DFT results

## Ge4SnC3 (No. 156), biaxially strained by +1.5% in the (0001) plane
DFT (PBE) results
calculated E_gap: 0.00 eV

## Ga5AlN6 (No. 156), biaxially strained by -1.5% in the (0001) plane
PBEsol+D3(BJ) results
hole conductivity effective mass (directional harmonic mean): 0.509 m₀

## KMnH3 (Pm-3m), spins ferromagnetic
DFT (PBE) results
remark: doubtful: it includes the strain energy of another functional's geometry
E_f: 0.05 eV per atom

## alpha-sodium vanadium trioxide, biaxially strained by +0.5% in the (100) plane
DFT (r2SCAN) results
calculated direct gap Eg,dir: 3.672 eV
measured: unstrained NaVO3 (C2/c): band gap = 3.1 eV (powder, 295 K, diffuse reflectance)